Calculated properties

r2SCAN+rVV10 predicts that Cr2Se2IBr in Pm (remark: the magnetic order is undecided) has a magnetic moment of 1.00 Bohr magnetons per atom.

r2SCAN+rVV10 predicts that tetragonal CO2 in P42/mnm has a magnetic moment of 0.00 Bohr magnetons per atom.

r2SCAN gives tetragonal Rh4O3 in P-4m2 (remark: the magnetic order is undecided) a magnetic moment of 0.03 Bohr magnetons per atom.

HSE06+D3 gives orthorhombic FeBr2 in Pnnm a magnetic moment of 0.00 Bohr magnetons per atom. In experiments on FeBr2 (P-3m1), the saturation moment per atom is 1.416 μB (in a saturating field, 4.2 K, magnetization above the metamagnetic transition at 3.15 T).